First-principles data

Q: What does HSE06 give for cubic perovskite BaSiO$_{3}$ in Pm$\bar{3}$m (remark: doubtful: two programs disagree under PBEsol)?
A: The theoretical band gap is 3.30 eV.

Q: What does HSE06 give for chalcopyrite CuBS$_{2}$?
A: The theoretical band gap is 2.77 eV.
In the lab, CuBS2 (I-42d) shows a band gap of 3.61 eV (powder, UV-Vis diffuse reflectance).

Task: estimate the PBEsol+DMFT result for Sc2CoAs in Amm2.
Answer: theoretical band gap 0.00 eV

Task: estimate the DD-RSH-CAM result for C1 N4 Si2 in Aea2 (uniaxial strain ε = -1% along [010]).
Answer: theoretical band gap 7.40 eV

Q: What does HSE06 give for ordered In$_{0.5}$Al$_{0.5}$S in Cm?
A: The theoretical band gap is 1.45 eV.

Q: What does r2SCANh give for CF4 in Cmc21 (at 3 GPa)?
A: The theoretical band gap is 11.91 eV.

Q: What does TPSSh give for ordered Cu$_{2}$ZnSn$_{0.5}$Ge$_{0.5}$Se$_{4}$ in C2 (at 0.5 GPa)?
A: The theoretical band gap is 0.74 eV.

Task: estimate the HSE06 result for ZrSeTe in P3m1 (+2.4% biaxial strain in the (0001) plane, other dimensions held).
Answer: theoretical band gap 0.00 eV